DFT results

PBEsol gives anatase-type zirconium(IV) oxide (+0.5% [001] uniaxial strain) a lattice parameter along the a axis of 3.994 Å, a c of 10.71 Å, a D_calc of 4.788 g/cm³, a mean nearest-neighbor separation of 2.066 Å, a shortest O–neighbor distance in the first coordination shell of 2.066 Å and a distance from oxygen to the furthest atom in its first coordination sphere of 2.151 Å. When unstrained ZrO2 (phase not stated) is measured, the density is 6.1 g/cm³ (structural zirconia ceramic).

PBE predicts that Li2CrO3 (lithium chromium oxide) (space group Cc, no. 9) has a computed VBM–CBM gap of 0.0 eV.

PBE gives Ru6GeSi (space group P4/mmm, no. 123) a lattice parameter along the a axis of 3.834 Å, a c of 7.515 Å, a D_calc of 10.63 g/cm³ and a mean nearest-neighbor separation of 2.665 Å.

MACE-MPA-0 (machine-learned potential) gives Sc2PbZrO6 (scandium lead zirconium oxide) (space group Pmn21, no. 31) a bulk modulus B of 146 GPa.

r²SCAN gives TaNb4N5 (tantalum niobium nitride) (space group P-6m2, no. 187) an average volume per atom of 11 Å³/atom.

PBEsol gives RuCoPdSi6 (ruthenium cobalt palladium silicide) (space group Imm2, no. 44) a density of states within about 0.2 eV of the Fermi energy of 0.206 states/eV per atom.

GFN1-xTB (tight binding) gives Ge3Sn (space group P-3m1) (+0.8% biaxial strain in the (0001) plane) an average volume per atom of 27 Å³/atom.

PBE+D3(BJ) gives paraguanajuatite (dibismuth triselenide) a computed VBM–CBM gap of 0.2 eV. Measurements on it find a band gap of 0.27 eV (tetradymite, 298 K).

PET-OMat-S (machine-learned potential) gives Al2AsSb (space group P-4m2, no. 115) a C44 of 41.87 GPa.

PBE gives InGa2AlO6 (space group R3) (-0.5% biaxial strain in the (0001) plane) (remark: doubtful) a mh* (harmonic average over directions) of 1.500 m_e.

HSE06@PBE gives Pb2ZrSnO6 (lead zirconium tin oxide) (space group Fm-3m, no. 225) a computed lowest direct band-gap energy E_dir of 3.678 eV.

r²SCAN gives BeHgS2 (beryllium mercury sulfide) (space group R3m, no. 160) a D_calc of 5.768 g/cm³, a mean nearest-neighbor separation of 2.202 Å, a lattice parameter along the a axis of 3.755 Å, a c of 19.36 Å and an average Be-site bond length (4 nearest neighbors) of 2.203 Å.

r²SCAN gives LiGa3 (space group Pm-3m) (on the lattice of LiAl3) (remark: doubtful) a mean magnitude of the group velocity on the Fermi surface of 13.81 10⁵ m/s.

EAM (force field) predicts that the Ta-W-Ag compound Ta3W4Ag (space group Pm, no. 6) (under 5 GPa pressure) has an average volume per atom of 17 Å³/atom.

PBEsol predicts that hcp lutecium has a density of states within about 0.2 eV of the Fermi energy of 1.638 states/eV per atom, a mean magnitude of the group velocity on the Fermi surface of 3.048 10⁵ m/s, an intraband plasma frequency ωp (isotropic average) of 4.392 eV, a bare in-plane plasma frequency ωp,ab of 3.716 eV, an intraband plasma frequency ωp (E ∥ c) of 5.500 eV and a bulk resistivity × MFP, directional mean of 9.368 10⁻¹⁶ Ω m².

r²SCAN predicts that In2AsP (space group P3m1, no. 156) (+2% equibiaxial strain in (0001), other strain components zero) has a total energy per atom referenced to zero strain of 9.724 meV/atom and an average in-plane stress (σxx + σyy)/2 (tensile > 0) of 2.780 GPa.

PET-MAD-S 1.6 (machine-learned potential) gives Ga4AlAs5 (space group R3m) (remark: without LO-TO splitting) a top zone-centre optical mode of 374 1/cm.

MACE-MPA-0 (machine-learned potential) gives PdNi7Si8 (space group Pm) a Voigt–Reuss–Hill shear modulus of 70.98 GPa and a modulus of elasticity (Hill average) of 185.8 GPa.

PBEsol gives hcp elemental potassium (remark: doubtful) an average volume per atom of 71 Å³/atom. Experiment gives K (Im-3m) a volume of 75.62 Å³/atom (diffraction).

MACE-MPA-0 (machine-learned potential) gives aluminum orthotantalate (space group P-4m2, no. 115) (under 1.5 GPa pressure) an average volume per atom of 10 Å³/atom. Experimentally, AlTaO4 (C2/m) at ambient pressure has a volume of 11.73 Å³/atom (diffraction).

SevenNet-0 (machine-learned potential) predicts that ScGaAl2O6 (scandium gallium aluminum oxide) (space group R3, no. 146) has a heat of formation of -2.9 eV per atom.

PBEsol gives Tl2PdCl4 (thallium palladium chloride) (space group P4/mmm, no. 123) (remark: without LO-TO splitting) a top zone-centre optical mode of 329 1/cm. In the lab, Tl2PdCl4 (P4/mmm) shows a highest zone-centre phonon of 325.5 cm⁻¹ (powder, far-infrared absorption).

PET-OMat-S (machine-learned potential) gives disodium disulfide (space group F-43m, no. 216) a relative energy E_rel (reference: P63/mmc structure) of 681.7 meV/atom.

PBEsol gives LiNbS3 (space group R-3) (+1.5% uniaxial strain along [1-100], other dimensions held) a total energy per atom referenced to zero strain of 0.986 meV/atom and a uniaxial stress (tension positive) of 1.268 GPa.